Computed values

crystal  symmetry  system  method  result  measured
hafnium zirconium titanium oxide (HfZr2TiO8)  P-42m, no. 111  (100) in-plane biaxial strain of +1%  GW (G₀W₀@r²SCAN)  calculated bandgap energy 5.3 eV  -
HfAu  P4/nmm  -  MS2  mean atomic volume 19 Å³ per atom  -
yttrium scandium aluminum nitride (YSc2AlN4)  R-3m, no. 166  (10-10) in-plane biaxial strain of +1.6%  hybrid DFT (HSE06)  wavenumber of the lowest-lying optical phonon at the Brillouin zone centre (negative if imaginary) 120.2 cm^-1  -
calcium silver antimonide (CaAgSb)  F-43m, no. 216  -  r²SCAN-L  directionally averaged hole effective mass (harmonic mean) 0.088 mₑ  CaAgSb (Pnma): hole mass = 0.5 m_e (polycrystal, 323 K, Seebeck and Hall data)
Hf-Sn compound Hf2Sn  P63/mmc, no. 194  -  WC  formation energy per atom -0.3 eV atom⁻¹  -
rubidium potassium beryllium arsenide (Rb2K2BeAs2)  R-3m, no. 166  -  DFT (r2SCAN)  mean atomic volume 37 Å³ per atom  -
TeSe2  R-3m, no. 166  ε = +1.5% along [1-100], all other strain components zero  DFT (LDA)  strain energy 1.496 meV atom⁻¹; axial stress under uniaxial loading (tensile positive) 1.191 GPa  -
SO2  Aea2  at 3 GPa  HSE06+D3  cell parameter a 5.717 angstrom; b-axis length 5.592 angstrom; lattice constant c 5.731 angstrom; density ρ 2.322 g/cm³; mean nearest-neighbour distance 1.423 angstrom; minimum distance from S to its nearest neighbors 1.423 angstrom  SO2 (Aea2): a = 6.07, b = 5.94, c = 6.14 Å (143 K, diffraction, on the paper's own axes); SO2 (phase not stated) at ambient pressure: density = 1.9 g/cm³
titanium niobium gallium carbide (TiNb2GaC3)  R3m, no. 160  -  OFR2  density of states within about 0.2 eV of the Fermi energy 0.652 states/eV per atom  -
scandium gold oxide (ScAuO2)  R-3m, no. 166  -  vdW-DF2  wavenumber of the lowest-lying optical phonon at the Brillouin zone centre (negative if imaginary) 103.6 cm^-1  -
Rb2MoOBr5  I4mm, no. 107  fixed Cs2MoOBr5 cell  MACE-MPA-0 (machine-learned potential)  wavenumber of the lowest-lying optical phonon at the Brillouin zone centre (negative if imaginary) -38.88 cm^-1  -
GaAl3N4  R3m  -2% biaxial strain in the (0001) plane  evGW@r²SCAN  calculated lowest direct bandgap 5.339 eV  GaAl3N4 (alloy, P63mc): band gap = 5.2 eV (film, doped, 295 K, photoluminescence)